1. thortveitite (Sc₂Si₂O₇) [C2/m, no. 12]: DFT-r2SCAN lattice constant a 6.513 Å, lattice constant b 8.499 Å, lattice constant c 4.689 Å [observed: a = 6.503, b = 8.498, c = 4.682 Å (structure refinement, on the paper's own axes)]
2. Ga₅P₄Sb [Cm, no. 8], Pb_Ga (site 3 of 5), 1 out of 15: DFT (LDA) (remark: doubtful: it includes the strain energy of another functional's geometry) substitution energy 2.18 eV
3. Ta2WRu9 [P4/mmm], neutral Ta-on-W antisite, 48-atom cell, from the pure elements: DFT-PBEsol formation energy -0.59 eV
4. Nb₁₅Rh intermetallic [Pm3̄m, no. 221], Zr_Nb (site 4 of 4), 1 out of 30: DFT-HSE06 density of states within about 0.4 eV of the Fermi level 0.984 states/eV per atom